Computed values

1. ordered Ag₂SiSe₀.₅S₀.₅Te₂ (Cm, no. 8): hybrid DFT (HSE06) mean atomic volume 28 Å3/atom
2. Pt7 V1 Zn1 (Imm2, no. 44): r2SCAN+rVV10 mean atomic volume 15 Å3/atom
3. Ca1 Mg3 N6 Nb2 (P1, no. 1): DFT (r2SCAN) mean atomic volume 13 Å3/atom
4. Ag1 Cd1 S4 Tl1 Zn1 (I-4, no. 82): hybrid DFT (HSE06) mean atomic volume 24 Å3/atom
5. Ni3 Pt1 Ta8 (P422, no. 89): vdW-DF-cx mean atomic volume 16 Å3/atom
6. ordered Mn₂CoSi₀.₇₅Ge₀.₂₅ (P-43m, no. 215): DFT (PBEsol) mean atomic volume 11 Å3/atom
7. Al5 Co4 Cu1 (P4/mmm, no. 123): MACE-MPA-0 (machine-learned potential) mean atomic volume 12 Å3/atom
8. Al1 Au2 B4 Si1 V8 (Imm2, no. 44): hybrid DFT (HSE06) mean atomic volume 12 Å3/atom
9. Al5 N4 P1 (Imm2, no. 44): DFT (r2SCAN) mean atomic volume 12 Å3/atom
10. Pt4Zn2SiGe (Pm): MACE-MPA-0 (machine-learned potential) mean atomic volume 16 Å3/atom
11. spinel tin nitride (Fd-3m, no. 227): DFT (PBEsol) mean atomic volume 13 Å3/atom
12. CsTlO2 (C2/m): hybrid DFT (HSE06) mean atomic volume 18 Å3/atom
13. Au4 Mn1 Ni6 Pd1 (Pmm2, no. 25): MACE-MPA-0 (machine-learned potential) mean atomic volume 14 Å3/atom
14. In2Al2Ga2Te5Se (Cm): PET-OMAD-S+D3(BJ) (machine-learned potential) mean atomic volume 29 Å3/atom
15. Ge1 Ni1 Rh2 (Fm-3m, no. 225): DFT (PBEsol) mean atomic volume 13 Å3/atom
16. SrS3 (Aea2): optB88-vdW mean atomic volume 25 Å3/atom
17. Cu2 O4 Sc1 Y1 (P-3m1, no. 164): hybrid DFT (HSE06) mean atomic volume 14 Å3/atom
18. Pt8Te (I4/mmm): PET-OMat-S (machine-learned potential) mean atomic volume 16 Å3/atom
19. ordered Cs₀.₅K₀.₅Mg₀.₅Cd₀.₅Sb (Pmm2, no. 25): SCAN mean atomic volume 35 Å3/atom
20. lead metastannate (C2/m, no. 12): DFT (PBEsol) mean atomic volume 15 Å3/atom; vs lab value: PbSnO3 (Fd-3m): volume = 15.39 Å³/atom (diffraction)
21. ordered MoS₀.₅Se₁.₅ (Pmn2₁, no. 31): r2SCAN+rVV10 mean atomic volume 20 Å3/atom
22. Mn2 Pd3 (I4/mmm, no. 139): r2SCAN+rVV10 (remark: not the ground state) mean atomic volume 15 Å3/atom
23. AlInBi4Se8 (P2/m): DFT (PBEsol) mean atomic volume 26 Å3/atom
24. SrUO4 (R-3m): PET-OMat-S (machine-learned potential) mean atomic volume 14 Å3/atom